DFT results

Calculations on Co2MnNiB2 in Fmm2 (strained +2.25% in shear between [001] and [100]) with r2SCAN yield a mean distance to the nearest neighbour of 2.126 Å, a shortest distance from Ni to its first shell of neighbours of 2.151 Å and a longest distance from Ni to its first shell of neighbours of 2.730 Å.

With HSE06, we obtain for ordered AuTlI<sub>1.5</sub>Br<sub>2.5</sub> in No. 1 a theoretical band gap of 1.0 eV.

Calculations on Mg<sub>2</sub>ScZn<sub>6</sub> in No. 191 with BEEF-vdW yield a density of states within about 0.2 eV of the Fermi level of 0.514 states/eV per atom.

Calculations on CdAl<sub>2</sub>SeTe<sub>3</sub> in No. 1 with PBEsol yield a lowest optical phonon at the zone centre (negative if imaginary) of 51.69 cm⁻¹.

Calculations on SrAgO2 in P4/mmm with PBEsol yield a formation energy of -1.6 eV per atom.

Calculations on FrBaF<sub>3</sub> in No. 221 with r2SCAN yield a highest zone-centre vibration of the computed cell of 423.9 cm⁻¹.

With PET-OMAD-S (machine-learned potential), we obtain for TaNbRu2 in P4/mmm (remark: without LO-TO splitting) a highest zone-center phonon frequency of 215 cm⁻¹.

With PBE0, we obtain for ordered Mg<sub>0.75</sub>Zn<sub>0.25</sub>O in No. 156 ((0001) plane strained biaxially by +0.75%) a theoretical band gap of 4.5 eV.

Calculations on CaZrHf<sub>2</sub>O<sub>7</sub> in No. 5 with MACE-MPA-0 (machine-learned potential) yield a lowest optical phonon at the zone centre (negative if imaginary) of 56.42 cm⁻¹.

Calculations on Zr<sub>3</sub>GeO<sub>8</sub> in No. 215 with MVS (remark: doubtful) yield a hole mass (harmonic mean over directions) of 2.866 m_e.

With HSE06, we obtain for ordered Si<sub>1.5</sub>Sn<sub>0.5</sub>C in No. 8 a volume of 16 Å³ per atom.

With MACE-MPA-0 (machine-learned potential), we obtain for Ca<sub>6</sub>Te<sub>2</sub>Se<sub>3</sub> in No. 12 a bulk modulus of 29 GPa.

With PBEsol, we obtain for ordered Ba<sub>0.5</sub>Sr<sub>0.5</sub>AgGe<sub>3</sub> in No. 38 a bulk modulus of 66 GPa.

Calculations on wurtzite BeTe in P63mc (-0.75% biaxial strain in the (11-20) plane) with r2SCAN (remark: without LO-TO splitting) yield a highest zone-center phonon frequency of 512 cm⁻¹. Measurements on BeTe (F-43m) find a highest zone-centre phonon of 461 cm⁻¹ (film, Raman scattering).

With rev-vdW-DF2, we obtain for SnC in No. 136 a lowest optical phonon at the zone centre (negative if imaginary) of 41.93 cm⁻¹.

Calculations on LaRuIrGa<sub>2</sub> in No. 119 with PET-OMat-S (machine-learned potential) yield a shear modulus (Hill average) of 43.13 GPa, a Young's modulus (Hill average) of 114.9 GPa, an elastic constant C11 of 179.0 GPa, an elastic constant C12 of 92.33 GPa, an elastic constant C13 of 81.56 GPa and an elastic constant C33 of 159.2 GPa.